Calculated properties

formula; space group; system; functional; remark; result; measured
Ba2ZnGe2O7; P-421m; -; r²SCAN; -; static εr 9; static permittivity 9 (polycrystal, microwave dielectric measurement)
AgYSe2; P-42_1m; -; r²SCAN; without LO-TO splitting; highest phonon wavenumber at q = 0 (without LO–TO splitting) 197 cm-1; -
InYSe3; R3m; -; r2SCAN and r2SCAN+rVV10; -; static εr 11; -
Mo2InCuO8; C2/c; -; r2SCAN+SOC; The undoped crystal's own electrons and holes change the coefficient by 10 μV/K or more up to 10¹⁹ per cm³ at 600 K and up to 10²⁰ at 900 K, and the second set's often at heavier doping and lower temperature too. Those values, of which some even have their sign reversed, hang on the gap, and on giving electrons and holes the same relaxation time. r2SCAN usually makes a gap too narrow. HSE06 gives these bands a gap of 1.18 eV; "intrinsic conductivity normalised by the scattering time τ along the axis of highest σ at room temperature 0.00032 ×10¹⁸ per Ω m s; intrinsic conductivity normalised by the scattering time τ along the axis of highest σ at 600 K 0.11 ×10¹⁸ per Ω m s; intrinsic conductivity normalised by the scattering time τ along the axis of highest σ at 900 K 0.90 ×10¹⁸ per Ω m s; σ2/τ (undoped, 300 K) 0.00020 ×10¹⁸ per Ω m s; σ2/τ (undoped, 600 K) 0.071 ×10¹⁸ per Ω m s; σ2/τ (undoped, 900 K) 0.54 ×10¹⁸ per Ω m s"; -
ordered BaTe0.25Se0.75; Pmmm; at 600 K; r2SCAN+rVV10; -; "third-order anharmonic force in classically sampled thermal configurations as a percent of the harmonic force 28; four-phonon scattering as a percentage of all scattering of heat-carrying phonons 21; coherence contribution to lattice thermal conductivity in percent 8"; -
cubic PbCsF3; -; holes; r2SCAN+SOC; -; "thermopower at room temperature for a doping level of 1e+18 cm⁻³ 356 uV/K; thermopower at room temperature for a doping level of 1e+19 cm⁻³ 171 uV/K; thermopower at room temperature for a doping level of 1e+20 cm⁻³ 51 uV/K"; -
PdO2; Pnnm; -; r2SCAN+SOC; The undoped crystal's own electrons and holes change the coefficient by 10 μV/K or more up to 10²⁰ per cm³ at 600 K and up to 10²¹ at 900 K, and the second set's often at heavier doping and lower temperature too. Those values, of which some even have their sign reversed, hang on the gap, and on giving electrons and holes the same relaxation time. r2SCAN usually makes a gap too narrow. HSE06 gives these bands a gap of 1.41 eV; "intrinsic c-axis conductivity per unit relaxation time (σc/τ) at room temperature 0.00086 ×10¹⁸ per Ω m s; intrinsic c-axis conductivity per unit relaxation time (σc/τ) at T = 600 K 0.22 ×10¹⁸ per Ω m s; intrinsic c-axis conductivity per unit relaxation time (σc/τ) at T = 900 K 2.0 ×10¹⁸ per Ω m s"; -
In4Ba; I4/mmm; -; r²SCAN; -; "barium phonon band centre 64 cm-1; indium phonon band centre 93 cm-1"; -